DFT results

1. ZnIn2SiAs4 in I-42m: HSE06 computed least direct gap 1.10 eV
2. corundum-type Ti2O3: a learned potential, at 300 K with vibrations, on a structure that the potential relaxed and DFT didn't volume at 300 K with vibrations by a learned potential 10.40 Å³ per atom; vs observed: volume = 10.53 Å³/atom (diffraction)
3. MgBe2N2 in P-3m1: HSE06 computed band gap 5.40 eV
4. SnV2O7 in Pa-3: a test of r2SCAN's magnetic order (no splitting calculated) (remark: not an altermagnet) mean altermagnetic splitting in HSE06 0.000 eV
5. Al2SiSe in I-42d: r2SCAN+rVV10 shear modulus 36 GPa, Young's modulus 91 GPa
6. KBiO2 in C2/c: r2SCAN volume 19.1 Å³/atom; vs observed: volume = 18.92 Å³/atom (diffraction)
7. Zr6Ru7Ga16 in Fm-3m: r2SCAN density 8.41 g/cm³, energy above competing phases 64 meV/atom, cohesive energy 4.78 eV/atom, states at Fermi level 0.41 per eV per atom
8. RbLiHgS2 in I-4m2: r2SCAN electronic permittivity by r2SCAN 4.95
9. Mg2Te3O8 in C2/c: HSE06 computed band gap 4.77 eV
10. LiAl3P2Se2 in P-4m2, (001) facet: r2SCAN (remark: may be polar) surface energy 1.08 J/m2
11. Mg3Rh4Pb in R-3m: r2SCAN bulk modulus 139 GPa
12. antifluorite Na2Se: r2SCAN+rVV10 computed band gap 2.63 eV
13. KNiTiS3 in P2_1/m, (011) facet: r2SCAN surface energy 0.44 J/m2
14. Mg2SiO4 in Fd-3m: r2SCAN density 3.57 g/cm³, energy above competing phases 55 meV/atom, cohesive energy 5.80 eV/atom; vs observed: density = 3.559 g/cm³ (γ, ringwoodite, spinel, 298 K)
15. SbSe in P-3m1: HSE06 computed band gap 0.00 eV
16. Gd3SbO7 in Cmcm: r2SCAN (remark: the magnetic order is undecided) net moment 0.00 μB/atom
17. BaZrN2 in P4/nmm, (001) facet: r2SCAN surface energy 0.60 J/m2
18. CuGaTeS in Cc, (010) facet: r2SCAN+rVV10 ionization energy 5.21 eV
19. Cu2BeSiTe4 in I-4: r2SCAN density 5.60 g/cm³, cohesive energy 3.37 eV/atom
20. half-Heusler ScPdBi: r2SCAN density 8.84 g/cm³, energy above competing phases -143 meV/atom, cohesive energy 4.38 eV/atom
21. alpha-ScO(OH) in Pnma: r2SCAN+rVV10 shear modulus 61 GPa, Young's modulus 155 GPa
22. Zr2CuSi2 in C2/m, element: Cu: r2SCAN field gradient Vzz at Cu -1.75 10²¹ V/m², asymmetry η of the gradient at Cu 0.90, quadrupole coupling of ⁶³Cu 9.30 MHz, quadrupole resonance frequency of ⁶³Cu 5.24 MHz
23. YAlTe3 in Ama2: diffusion Monte Carlo on cohesion (with LDA's fixed nodes, against r2SCAN+rVV10) correction by diffusion Monte Carlo to the cohesive energy 0.05 eV per atom
24. TiV3O9 in C2/m: HSE06 computed least direct gap 1.81 eV, density 3.68 g/cm³, energy above competing phases 65 meV/atom